CuScBaS3 (Cmcm)
functional: DFT-r2SCAN
V/N: 21.4 Å3/atom

AuCs5AsP (R-3m), R-3m chemical order, 0% hetero-pairs
functional: DFT-r2SCAN
formation energy: -0.50 eV/atom

Rh2Ta (Cmcm)
functional: DFT-r2SCAN
V/N: 15.1 Å3/atom

C4H12Br4FeP (F-43m), pressurized to 1 GPa
functional: DFT-r2SCAN
largest local magnetic moment (spin contribution): 3.825 μ_B

Cu3AgAl3 (R3)
functional: DFT-r2SCAN
density ρ: 6.559 g/cm³
average nearest-neighbor distance ⟨dNN⟩: 2.577 Å

LiH4PCO3 (P21/c), +2.4% uniaxial strain along [010]
functional: HSE06+D3(BJ)
calculated band gap: 7.60 eV

Ga2Al5P6As (R3m), pressurized to 3 GPa
functional: DFT-r2SCAN
electron band mass: 0.33 m₀

Co2FeSi (Fm-3m)
functional: PBEsol+SOC
density of electronic states g(E) within roughly 0.2 eV on either side of the Fermi level: 1.186 states/eV per atom
largest local magnetic moment (spin contribution): 2.664 μ_B
maximum absolute local orbital moment: 0.068 μ_B
observed: ordered moment = 2.6 μB (L2_1 full Heusler, for Fe, 300 K, XMCD at L2)

GeH4 (I-43m)
functional: HSE06+D3
remark: doubtful: two programs disagree under rev-vdW-DF2
V/N: 15.7 Å3/atom

CuC2N3 (Cmcm), under uniaxial strain of +1% in the [001] direction
functional: HSE06+D3
electron band mass: 0.44 m₀

Sc3As2S (P-3m1)
functional: DFT-PBEsol
formation energy: -1.62 eV/atom

Al4Cu5Ru (P3m1)
functional: PBEsol+DMFT
largest long-lived d-shell local moment in the paramagnetic state: 0.410 μ_B
largest equal-time local magnetic moment of any d shell: 1.561 μ_B
quasiparticle mass enhancement: 1.224

RhCoTa4 (F-43m)
functional: DFT-PBEsol
remark: not the ground state; doubtful
V/N: 16.8 Å3/atom

Nb4W2CoNi (R-3m)
functional: DFT (LDA)
density of electronic states g(E) within roughly 0.2 eV on either side of the Fermi level: 0.913 states/eV per atom
spin polarization around the Fermi energy: 13.48 %
largest local magnetic moment (spin contribution): 0.659 μ_B

ordered MgSb0.5P1.5 (Cmc2_1)
functional: PET-OMat-S+D3(BJ) (machine-learned potential)
formation energy: -0.19 eV/atom

ZnRuBa2O6 (Fm-3m)
functional: MACE-MPA-0 (machine-learned potential)
remark: not the ground state
formation energy: -1.95 eV/atom

Re3Ir (Pm-3m)
functional: MS2
remark: doubtful
density of electronic states g(E) within roughly 0.2 eV on either side of the Fermi level: 0.676 states/eV per atom
mean Fermi speed: 5.562 10⁵ m/s

Ba2SBr2 (R-3m)
functional: BEEF-vdW
C13: 8.23 GPa
C33: 15.94 GPa
C44: 4.41 GPa
ν_VRH: 0.292

alpha-KrF2, pressurized to 2 GPa
functional: rev-vdW-DF2
remark: doubtful
hole effective mass (harmonic mean over directions): 2.631 m₀

Ni4Co3 (I4/mmm), +2.4% [001] uniaxial strain, lateral dimensions fixed
functional: DFT-PBEsol
density of electronic states g(E) within roughly 0.2 eV on either side of the Fermi level: 1.118 states/eV per atom
spin polarization around the Fermi energy: -72.01 %
largest local magnetic moment (spin contribution): 1.686 μ_B
total energy per atom referenced to zero strain: 5.695 meV per atom
uniaxial stress (tension positive): 7.521 GPa

Sr2SH2 (P-3m1), sheared by +4.5% between the [1-100] and [0001] axes
functional: DFT-PBEsol
lowest photon energy hν with α ≥ 10 μm⁻¹: 3.091 eV
optical reflectivity at a wavelength of 589 nm: 15.56 %
refractive index at 589 nm: 2.303
extinction coefficient k at 589 nm: 0.000
refractive index at 193 nm: 2.087
extinction coefficient k at 193 nm: 1.448

Pd5VTe (P4/mmm)
functional: TM
total magnetic moment per atom: 0.00 μB/atom

titanite-type CaGe2O5 (C2/c), pressurized to 4 GPa
functional: rigid-ion Morse (force field)
V/N: 11.5 Å3/atom
observed: CaGe2O5 (P1) at ambient pressure: volume = 11.28 Å³/atom (diffraction)

AgBaSi6 (P4/mmm), constrained to the BaAgGa6 lattice
functional: DFT-r2SCAN
density of electronic states g(E) within roughly 0.2 eV on either side of the Fermi level: 0.426 states/eV per atom